Calculations on aluminium nitride (AlN) (Fm-3m) ((111) plane strained biaxially by +2%) with MEAM (force field) yield an energy difference ΔE with respect to the unstrained lattice of 13.94 meV atom⁻¹ and an avg. in-plane stress (+ = tension) of 12.38 GPa.
When SnS2 (P-3m1) is measured, the density is 4.49 g/cm³. With PBEsol, we obtain for tin(IV) sulfide (SnS2) (Pa-3) a ρ_calc of 4.856 g/cm^3, a ⟨dNN⟩ of 2.578 angstrom, a unit-cell edge length a of 6.301 angstrom and a ⟨dNN⟩ (Sn site, 6-fold coordination) of 2.578 angstrom.
Calculations on TiVC2 (R-3m) with PBEsol yield a N(E) within ~0.2 eV of EF of 0.403 states/eV per atom, a mean Fermi velocity ⟨vF⟩ of 4.211 10⁵ m/s, a directionally averaged bare plasma frequency of 4.721 eV, a Drude ħω_p (ab-plane component) of 4.663 eV, a Drude ħω_p (c-axis component) of 4.835 eV and a mean ρ0 × λ over crystal directions of 10.58 10⁻¹⁶ Ω m².
Calculations on TaFeAl10 (P312) with PET-OMat-S (machine-learned potential) yield a lowest q = 0 optical phonon frequency ν_opt (minus sign if imaginary) of 122.8 cm^-1.
With PBE, we obtain for Ca2YInTe5 (P21) a CBM effective mass of 0.29 m_0.
With PET-MAD-S 1.6 (machine-learned potential), we obtain for SbNbCl8 (C2/m) (remark: doubtful: it includes the strain energy of another functional's geometry) a formation energy per atom of -1.1 eV/atom.
In experiments on unstrained PbO (tetragonal alpha-PbO, P4/nmm), the band gap is 1.9 eV (optical measurement). Calculations on PbO (Pmn21) (+0.8% biaxial strain in the (010) plane) with GLLB-SC yield a theoretical band-gap energy of 3.4 eV.
With PBE, we obtain for WMoO6 (P4/n) (remark: without LO-TO splitting) a top zone-centre optical mode of 1013 cm^-1.